Computed values

Q: What does DFT-r2SCAN give for a (100)-oriented surface of In2CuAgS4 (space group I-42m, tetragonal) (film thickness 14.1 Å)?
A: The ⟨d_NN⟩ is 2.358 angstrom, the vertical distance between the film's topmost and bottommost nuclei is 14.71 angstrom and the shortest nearest-neighbor distance is 2.220 angstrom.

Task: estimate the r2SCAN+D4 result for a (010)-oriented surface of Cd2Mg2STe3 (space group Cm, monoclinic) (film thickness 6.7 Å).
Answer: VBM depth below vacuum 5.8 eV

Q: What does DFT-HSE06 give for vanadium incorporated on the Pt sublattice in tetragonal PtS (site fraction 1/16)?
A: The theoretical widest band gap in the vicinity of the Fermi level is 1.424 eV, the theoretical ε(lowest unoccupied) − ε(highest occupied) is 1.424 eV and the max. atomic spin moment m_s is 2.591 μ_B.
In the lab, undoped PtS (P42/mmc) shows an optical gap of 1.4 eV (at an unstated temperature, by diffuse reflectance).

Task: estimate the DFT-r2SCAN result for Ti6MoFe (space group Fmmm).
Answer: unit cell dimension a 6.164 angstrom, cell parameter along the b axis 6.167 angstrom, cell length c 13.31 angstrom, theoretical density 5.764 g/cc, ⟨d_NN⟩ 2.683 angstrom and average nearest-neighbor distance around Fe (CN = 8) 2.621 angstrom

Task: estimate the GAM result for As incorporated on the Ge sublattice (As_Ge) (site 3 of 3) in Sn3Ge3Si8 (space group R3m, rhombohedral) (site fraction 1/9) (remark: doubtful: it includes the strain energy of another functional's geometry).
Answer: energy of substitution 0.8 eV

Task: estimate the vdW-DF-cx result for Pb incorporated on the Al sublattice (Pb_Al) in AlBa3O5 (space group I4/mcm, tetragonal) (site fraction 1/8) (remark: doubtful: it includes the strain energy of another functional's geometry).
Answer: energy of substitution 5.5 eV

Q: What does HSEsol give for La2GdO3 (space group P-3m1, trigonal)?
A: The theoretical band gap is 0.0 eV.

Q: What does HSE03 give for a (110) slab of RhTiAs (thickness ≈ 8 Å, indices referred to the ordered cell)?
A: The theoretical lowest direct bandgap is 0.444 eV.

Task: estimate the DFT-PBEsol result for AgGeSiP3 (space group Cm, monoclinic).
Answer: compression modulus 86 GPa

Q: What does DFT-r2SCAN give for a neutral missing N atom (v_N) in W2N (space group P63/mmc, hexagonal) (24 atoms per supercell)?
A: The mean radial displacement of the defect's first coordination shell (positive outward) is -0.013 angstrom and the greatest distance moved by any host atom is 0.025 angstrom.

Q: What does DFT-PBEsol give for a neutral Al vacancy (site 2 of 3) in CoPtNi3Al3 (space group Pm) (24-atom cell)?
A: The near-Fermi-level density of states (DOS, window half-width ≈ 0.4 eV) is 0.740 states/eV per atom.

Q: What does PBEsol+DMFT give for Mn6Co5Ge (space group Cmmm)?
A: The theoretical band gap is 0.0 eV.

Q: What does DFT-PBEsol give for TiSnS4 (space group Imma)?
A: The volume per atom is 21 Å3/atom.

Q: What does PET-MAD-S 1.6 (machine-learned potential) give for a (100)-oriented surface of Ru2SrSiP (space group I4mm, tetragonal) (film thickness 8.2 Å)?
A: The surface energy σ is 1.8 J m-2.

Q: What does DFT (LDA) give for SrGe2I5Br (space group Cm, monoclinic) (remark: doubtful: it includes the strain energy of another functional's geometry)?
A: The mixing energy relative to SrGe2Br6 and SrGe2I6 in the C2/m structure is 16.94 meV per atom.

Q: What does DFT-PBEsol give for Pt incorporated on the Co sublattice (Pt_Co) (next to 4 Mn and 8 Ni) in Ni4Co2FeMn (space group P4/mmm, tetragonal) (site fraction 1/8)?
A: The unit cell dimension a is 3.489 angstrom, the cell length c is 7.125 angstrom, the ⟨d_NN⟩ (dopant site, 12-fold coordination) is 2.543 angstrom and the volume change per atom is 1.795 %.